Formula & Symmetry & Case & Functional & Calculated E$_g$ [eV] & experiment \\
\hline
trigonal V$_2$W & P-3m1, #164 & - & SCAN & 0.00 & - \\
trigonal NaAgPtH$_6$ & P312, #149 & - & HSE06 hybrid DFT & 2.70 & - \\
yavapaiite-type BaZrP$_2$O$_8$ & - & - & MVS & 5.13 & - \\
SrRh4P3 & P4/mmm & - & PBEsol+DMFT & 0.00 & - \\
tetragonal ordered Ta$_{0.5}$Nb$_{0.5}$C & I4$_1$/amd, #141 & - & r²SCAN+rVV10 & 0.00 & - \\
monoclinic Ba$_2$V$_3$O$_9$ & P2$_1$, #4 & +1% biaxial strain in the (001) plane & r²SCAN+rVV10 & 0.86 & - \\
hexagonal HfWCS & P-6m2, #187 & - & HISS & 0.00 & - \\
SiN & Pnnm & - & HISS & 3.22 & - \\
triclinic C$_2$F$_6$O$_3$ & P-1, #2 & - & rVV10 & 4.31 & - \\
hexagonal PdAg & P-6m2, #187 & - & MS2 & 0.00 & - \\
cubic RhPSe & P2$_1$3, #198 & - & PBEsol+DMFT & 1.40 & - \\
chalcopyrite silver gallium sulfide & I-42d, #122 & - & HSE12s & 2.43 & band gap = 2.73 eV (chalcopyrite, 300 K) \\
orthorhombic indium monotelluride (InTe) & Pnnm, #58 & - & AM05 & 0.00 & InTe (tetragonal TlSe-type, I4/mcm): band gap = 0.4 eV (77 K, scanning tunnelling spectroscopy) \\
rhombohedral ScBiSbInO$_6$ & R3, #146 & at 2 GPa & HSE06 hybrid DFT & 4.10 & - \\
TiTa4 & R-3m & -3.6% biaxial strain in the (0001) plane & DFT-LDA & 0.00 & - \\
tetragonal BaSr$_3$Ni$_4$Si$_4$ & I4mm, #107 & at 3 GPa & N12 & 0.00 & - \\